Calculated properties

Calculations on MgPdSi₂Sr₄ [I4/mcm] with DFT (r2SCAN) yield a cell volume per atom of 27.2 Å³/atom.

With DFT (r2SCAN), we obtain for AgF₆Li₂ [P2₁/c] a cell volume per atom of 11.6 Å³/atom.

Calculations on rocksalt manganese selenide with r2SCAN+rVV10 yield a cell volume per atom of 19.6 Å³/atom. In experiments on it, the volume is 20.66 Å³/atom (diffraction).

Calculations on GeS₅Sr₂Zn [P2₁/c] with DFT (r2SCAN) yield a cell volume per atom of 24.1 Å³/atom.

With DFT (r2SCAN), we obtain for FeK₄Te₃ [Cc] a cell volume per atom of 39.5 Å³/atom.

With DFT (r2SCAN), we obtain for Zr2TiO6 [P21/c] a cell volume per atom of 11.4 Å³/atom.

With r2SCAN+rVV10, we obtain for CrO₇Pt₂ [P6₃mc] a cell volume per atom of 13.7 Å³/atom.

Calculations on CoPd₁₄Th₄Y [C2/m] with DFT (r2SCAN) yield a cell volume per atom of 18.0 Å³/atom.

Calculations on IrSbZn₂ [Cm] with r2SCAN+rVV10 yield a cell volume per atom of 17.2 Å³/atom.

With DFT (r2SCAN), we obtain for CsF₁₄H₄NSi [P2₁] a cell volume per atom of 13.2 Å³/atom.

With r2SCAN+rVV10, we obtain for F₂NbTe [P4/mmm] a cell volume per atom of 21.2 Å³/atom.

Calculations on Li₅MgMnN₄ [Pmmn] with r2SCANh yield a cell volume per atom of 9.4 Å³/atom.

Calculations on YRhGaSb3 [C2/m] with r2SCAN+rVV10 yield a cell volume per atom of 23.2 Å³/atom.

With r2SCAN+U, we obtain for CuFeO3 [P63/mmc] a cell volume per atom of 10.4 Å³/atom.

With r2SCAN+rVV10, we obtain for Rb2PtCr2Se4 [Fmmm] a cell volume per atom of 26.7 Å³/atom.

Calculations on Hf4ZrC5 [I4/m] with DFT (r2SCAN) yield a cell volume per atom of 12.6 Å³/atom.